| Compound | Space group | Case | lab value | Method | Remark | Result |
|---|---|---|---|---|---|---|
| monoclinic Na3Li3CdBr8 | C2/m | - | - | DFT-PBEsol | - | volume 24.7 A^3/atom |
| monoclinic ordered CoGe0.25Si0.75 | P2_1 | with the lattice vectors of Pt4GeSi3 | - | SCAN | - | density of electronic states g(E) within roughly 0.4 eV on either side of the Fermi level 0.850 states/eV per atom |
| Cs2LiFeF6 | P-3m1 | - | - | PBE+U | - | volume 18.3 A^3/atom |
| orthorhombic WTi2VSi4 | Pmm2 | - | - | SevenNet-l3i5 (machine-learned potential) | doubtful: it relaxed to a cell whose proportions differ from the given one's by over 8%; without LO-TO splitting | top zone-centre optical mode 417 cm⁻¹ |
| rock-salt LaSb | Fm-3m | -2% biaxial strain in the (001) plane | - | DFT-PBE | - | wavenumber of the lowest-lying optical phonon at the Brillouin zone centre (negative if imaginary) 109.3 cm⁻¹ |
| FeZnSSe | Cm | - | - | vdW-DF-cx | - | max. atomic spin moment m_s 3.170 Bohr magnetons |
| L12 MnPt3 | Pm-3m | - | saturation moment per atom = 1.03 μB (Cu3Au type, 77 K) | DFT (LDA) | - | net magnetization 1.03 Bohr magnetons per atom |
| 21R-silicon carbide | - | -2% [1-100] uniaxial strain | unstrained SiC (P3m1): volume = 10.35 Å³/atom (diffraction) | MACE-MPA-0 (machine-learned potential) | - | volume 10.4 A^3/atom |
| Na2LiNiO3 | P42/mnm | - | - | DFT-r2SCAN | - | max. atomic spin moment m_s 0.740 Bohr magnetons |
| BaTiO3 | Amm2 | +2.4% biaxial strain in the (100) plane | - | DFT-PBE | - | total energy per atom referenced to zero strain 4.417 meV per atom; average in-plane stress (tensile positive) 2.103 GPa |
| shcherbinaite (vanadium pentoxide) | - | under biaxial strain of -3.6% in the (001) plane, other dimensions fixed | - | DFT-PBEsol | - | m_e* 3.36 m0 |
| rhombohedral Co4NiSi10 | R-3m | under biaxial strain of -3% in the (10-10) plane | - | DFT-PBE | - | perpendicular strain ε_⊥ along the (10-10) normal 2.816 % |